AgInSn2 (P4/mmm, No. 123)
functional: HSE06 hybrid DFT
volume per atom: 24.7 Å³/atom

Ga2BAlN3Sb (Pm, No. 6)
functional: r2SCAN meta-GGA
calculated VBM–CBM gap: 0.00 eV

RuZn2 (P4/mmm, No. 123)
functional: MACE-MPA-0 (machine-learned potential)
elastic stiffness constant C44: 70.31 GPa
VRH Poisson's ratio: 0.345
longitudinal sound velocity vl (polycrystalline): 4.627 km s⁻¹
polycrystalline shear wave velocity: 2.250 km s⁻¹
θD^el: 291.9 K

CsLiSnBr6 (P312, No. 149)
functional: rev-vdW-DF2
volume per atom: 38.1 Å³/atom

Zn4SSe3 (P-43m, No. 215), at 4 GPa
functional: AM05
calculated minimum vertical band gap: 1.807 eV

tetragonal YNbO4
functional: HSE06 hybrid DFT
lattice constant a: 5.185 angstrom
length of lattice vector c: 10.97 angstrom
ρ_calc: 5.536 g/cm³
⟨dNN⟩: 1.940 angstrom
mean separation ⟨d⟩ between yttrium and its 8 closest neighbors: 2.355 angstrom
measured: a = 5.16, c = 10.91 Å (scheelite), density 5.7 g/cm³ (fergusonite, tetragonal, natural mineral)

AgAlS2 (P3m1, No. 156)
functional: DFT-LDA
volume per atom: 17.4 Å³/atom
measured: volume 18.14 Å³/atom (diffraction)

In5AlN6 (Pmm2, No. 25)
functional: r²SCAN0
calculated VBM–CBM gap: 1.83 eV

MgGa2Se4 (R-3m, No. 166)
functional: r²SCAN+D3(BJ)
remark: doubtful
lowest zone-centre optic mode frequency (negative when imaginary): 35.95 1/cm

TaOI3 (C2/m, No. 12)
functional: MACE-MPA-0+D3(BJ) (machine-learned potential)
volume per atom: 31.0 Å³/atom

WCu4 (I4/mmm)
functional: DFT (PBEsol)
remark: without LO-TO splitting
highest optical phonon frequency at Γ: 250 1/cm

WHfMo2S8 (P-6m2, No. 187)
functional: r²SCAN+D3(BJ)-ATM
formation energy per atom: -1.13 eV per atom

Ca3Al2O6 (I4/mmm, No. 139)
functional: DFT (PBEsol)
elastic stiffness constant C13: 64.25 GPa
elastic stiffness constant C33: 266.9 GPa
elastic stiffness constant C44: 74.74 GPa
VRH Poisson's ratio: 0.278

Zn6SeSTe4 (I222), -0.8% biaxial strain in the (010) plane
functional: DFT (PBEsol)
lowest zone-centre optic mode frequency (negative when imaginary): 42.78 1/cm

LaCuSb (P63/mmc, No. 194)
functional: DFT (PBEsol)
D(E) averaged from about 0.2 eV below to about 0.2 eV above EF: 0.844 states/eV per atom
shear modulus (VRH average): 47.56 GPa
Young's modulus E in the Hill approximation: 119.7 GPa
directionally averaged bare plasma frequency: 3.218 eV
Drude ħω_p (ab-plane component): 3.481 eV
c-axis unscreened plasma energy: 2.615 eV

Li3Ta2BiO9 (P-3m1, No. 164)
functional: SCAN
calculated minimum vertical band gap: 2.659 eV